DFT results

Task: estimate the LDA+U result for InMnO3 (P63/mmc) (spins ferromagnetic).
Answer: density of states within about 0.2 eV of the Fermi energy 0.076 states/eV per atom, spin polarization near the Fermi level 99.99 % and maximum atom-resolved spin moment 3.821 μB
In experiments on InMnO3 (P63cm), the ordered moment is 3.25 μB (for Mn, at 1.5 K, by neutron diffraction, on a powder).

Task: estimate the r2SCAN result for silver (Im3̄m).
Answer: density of states within about 0.2 eV of the Fermi energy 0.271 states/eV per atom, mean magnitude of the group velocity on the Fermi surface 14.41 10⁵ m/s, c11 95.31 GPa, c12 104.8 GPa and c44 56.86 GPa

Q: What does PBE give for Fe5Pt3Ni2 (P4/mmm) (at 10 GPa)?
A: The density of states within about 0.2 eV of the Fermi energy is 0.663 states/eV per atom, the spin polarization near the Fermi level is -37.92 % and the maximum atom-resolved spin moment is 2.682 μB.

Q: What does PBEsol give for ordered Li₃Cd₀.₅Zn₀.₅ (R3̄m) (-3.6% biaxial strain parallel to (0001))?
A: The density of states within about 0.2 eV of the Fermi energy is 0.411 states/eV per atom, the strain energy is 8.736 meV/atom and the mean in-plane stress σ∥ (positive = tensile) is -2.284 GPa.

Task: estimate the revPBE result for δ-tantalum nitride (Fm3̄m) (remark: doubtful).
Answer: density of states within about 0.2 eV of the Fermi energy 0.376 states/eV per atom

Q: What does PBEsol give for VN (P63/mmc) (-0.5% biaxial strain in the (0001) plane)?
A: The density of states within about 0.2 eV of the Fermi energy is 0.369 states/eV per atom, the mean magnitude of the group velocity on the Fermi surface is 2.808 10⁵ m/s, the strain energy is 1.007 meV/atom and the mean in-plane stress σ∥ (positive = tensile) is -3.880 GPa.

Q: What does PBEsol give for SnGe (P63mc)?
A: The density of states within about 0.2 eV of the Fermi energy is 0.040 states/eV per atom and the relative total energy (P3m1 phase taken as zero) is -37.46 meV/atom.

Task: estimate the RPBE result for C11b CuHf₂ (ε_[001] = +2.4%, uniaxial).
Answer: density of states within about 0.2 eV of the Fermi energy 0.488 states/eV per atom and mean magnitude of the group velocity on the Fermi surface 4.117 10⁵ m/s